Computed values

[LDA] SnCd4SeTe4 (R3m): volume = 25.7 Å³ per atom
[AM05] FeLiI4, ultrathin sheet: net moment = 0.00 μB per atom
[SevenNet-0 (machine-learned potential)] PtPdTe2 (P-3m1), at 4 GPa: volume = 21.6 Å³ per atom
[revPBE] KGaF4 (I-4m2): mean electron mass = 0.75 electron masses
[LDA] MgNi2Sn (Fm-3m): density of states within about 0.2 eV of the Fermi level = 0.483 states/eV per atom, mean Fermi velocity = 6.632 10⁵ m/s, shear modulus (Hill average) = 59.19 GPa, Young's modulus (Hill average) = 156.4 GPa, elastic constant C11 = 182.5 GPa, elastic constant C12 = 126.9 GPa
[PET-OMat-S (machine-learned potential)] Zr3HfO8 (P-4m2), +0.8% uniaxial strain along [110]: energy relative to the unstrained cell = 0.888 meV/atom, uniaxial stress, positive in tension = 3.124 GPa
[PBEsol] MoW2Si6 (C2/m), +1% biaxial strain in the (001) plane: volume = 13.6 Å³ per atom
[PBEsol] Cd3Pd (Pm-3m): density of states within about 0.2 eV of the Fermi level = 0.305 states/eV per atom
[PBEsol] InGaN2 (P-4m2) (remark: without LO-TO splitting): top optical phonon = 612 cm⁻¹
[AM05] HfTiS2Se2, sheet (remark: doubtful): work function = 5.44 eV
[LDA] Si (Ia-3): volume = 17.6 Å³ per atom [expt.: volume 18.26 Å³/atom (diffraction)]
[PBEsol] Ti3SrBa2O9 (Amm2): volume = 12.5 Å³ per atom
[optB88-vdW] Ti4Se5Te3 (Pm), on the lattice of Mo4Se5Te3: density of states within about 0.4 eV of the Fermi level = 0.632 states/eV per atom
[PBE] InAu2CoP7 (P2_1/m): volume = 18.5 Å³ per atom
[PBEsol] CrPS4, sheet, +1% biaxial strain in its plane: net moment = 0.50 μB per atom
[WC] Pd6FeMn (P4/mmm), on the lattice of MnFeNi6: density of states within about 0.2 eV of the Fermi level = 0.764 states/eV per atom, spin polarisation near the Fermi level = -1.39 %, largest spin moment on one atom = 3.177 μB
[PET-OMat-S (machine-learned potential)] NbTaC2 (R-3m): volume = 11.3 Å³ per atom
[LDA] SnPbBa2F8 (P4mm): mean electron mass = 0.60 electron masses
[LDA] Ga5InAs3Sb3 (P3m1): lattice constant a = 4.165 Å, lattice constant c = 20.63 Å, density = 5.643 g/cm³, mean distance to the nearest neighbour = 2.517 Å
[LDA] FePd (R-3m): density of states within about 0.2 eV of the Fermi level = 0.940 states/eV per atom, mean Fermi velocity = 3.636 10⁵ m/s, spin polarisation near the Fermi level = -69.00 %, largest spin moment on one atom = 2.932 μB [expt.: FePd (CuAu (L1_0) type, ordered, P4/mmm): ordered moment 2.9 μB (for Fe, extrapolated to 0 K, neutron diffraction and magnetization)]
[PET-OMat-S (machine-learned potential)] InTlNb6 (Pm-3): volume = 19.2 Å³ per atom
[LDA] GeSi3 (P3m1) (remark: without LO-TO splitting): top optical phonon = 502 cm⁻¹ [expt.: Si0.75Ge0.25 (diamond-type random alloy, Fd-3m): highest zone-centre phonon 502 cm⁻¹ (film, 300 K, Raman scattering)]
[revPBE] PbY3C (Pm-3m): energy of formation = -0.62 eV per atom
[MACE-MPA-0 (machine-learned potential)] MgCdAlGa3Se8 (R3m) (remark: without LO-TO splitting): top optical phonon = 293 cm⁻¹